First-principles data

* La2WO6 (space group I-42m), +1% biaxial strain in the (001) plane: PBEsol calculated band gap 4.03 eV
* GeO8Zr3 (space group I-42m), -1% uniaxial strain along [100]: SevenNet-l3i5+D3(BJ) (machine-learned potential) volume 11.2 Å³/atom; vs expt.: unstrained GeO8Zr3 (I-42m): volume 10.91 Å³/atom (diffraction)
* HfSeTe, nanosheet, +1.2% biaxial strain in its plane: LDA density of states within about 0.2 eV of the Fermi level 0.147 states/eV per atom
* HgMnTe2 (space group Cm): PBEsol formation energy -0.04 eV/atom
* Pb2SSeTe2Zn2 (space group P3m1): HSE06 calculated band gap 1.13 eV
* AsMg2RbSe (space group I-4m2): PBE (remark: without LO-TO splitting) highest zone-center phonon frequency 309 cm-1
* ordered Si0.5Sn0.5 (space group F-43m): PBEsol energy relative to the I-4m2 structure -132.1 meV/atom
* Co5Ir (space group Amm2), at 3 GPa: PBEsol density of states within about 0.2 eV of the Fermi level 1.106 states/eV per atom, spin polarisation near the Fermi level -21.23 %, largest spin moment on one atom 1.810 μB